| Formula | Space group | Case | Functional | Remark | Result | experimental value |
|---|---|---|---|---|---|---|
| NaLiNb2Br12 | Pc | - | MACE-MPA-0+D3(BJ) (machine-learned potential) | - | volume per atom 29 Å^3/atom | - |
| PdNiSi2 | P21/m | (001) surface, 11.8 Å film | DFT-PBEsol | doubtful: it includes the strain energy of another functional's geometry | E_surf 2.0 J/m2 | - |
| trigonal GaAlN2 | No. 156 | V_Ga^0 center (site 1 of 2), 32-atom cell, from the pure elements | DFT-PBE | doubtful: it includes the strain energy of another functional's geometry | formation energy 7.2 eV | - |
| Mo2SeS3 | - | two-dimensional (2D) nanosheet | GLLB-SC | - | theoretical Eg 2.4 eV | - |
| PaSb2 | - | slab cut parallel to the (100) plane, about 9 Å thick | HSEsol | - | theoretical direct band gap 0.292 eV | - |
| monoclinic In2Al6As5N3 | No. 6 | - | DFT-r2SCAN | - | ΔHf -0.6 eV/atom | - |
| monoclinic GeSi5N8 | No. 6 | V_N^0 center (site 8 of 8), 28-atom cell | DFT-PBEsol | doubtful | total spin magnetic moment of the cell 0.458 Bohr magnetons; max. atomic spin moment ms 0.039 Bohr magnetons | - |
| monoclinic Sr2CaMgC4O12 | No. 6 | - | DFT-r2SCAN | - | volume per atom 12 Å^3/atom | - |
| orthorhombic SrCl2 (010) surface | No. 58 | 16.6 Å film | HSE06@PBE | - | theoretical direct band gap 6.449 eV | bulk SrCl2 (Fm-3m): band gap 7.5 eV (Cl K and L2) |
| orthorhombic SrPbO3 | No. 74 | - | LAK | - | electron effective mass m* 0.44 m_0 | - |
| tetragonal HfZr2TiO8 | No. 82 | Bi_Hf center, 1 in 4 | DFT-r2SCAN | - | theoretical widest gap in the density of states around EF 2.333 eV; theoretical HOMO-LUMO energy gap ΔEHL 0.438 eV | - |
| Sn2Ge2SeTe3 | Cm | (010) surface, 10.8 Å film | DFT-PBE | - | theoretical direct band gap 0.687 eV | - |
| Zr4CN3 | Pm-3m | neutral C interstitial, 32-atom cell | DFT-PBEsol | - | maximum atomic displacement in the host lattice 1.391 angstrom | - |
| orthorhombic SrCu2O3 | No. 59 | - | DFT-PBEsol | - | length of lattice vector a 3.942 angstrom; lattice parameter b 11.46 angstrom; c 3.485 angstrom; density 5.544 g/cm^3; mean distance to the closest neighbouring atom 2.012 angstrom; minimum interatomic distance 1.892 angstrom | - |
| monoclinic GeSiAs2O (010) surface | No. 9 | 6.3 Å film | AM05 | - | electron affinity 4.1 eV | - |
| tetragonal Sc2AlN3 | No. 139 | - | PBE+rVV10L | - | volume per atom 11 Å^3/atom | - |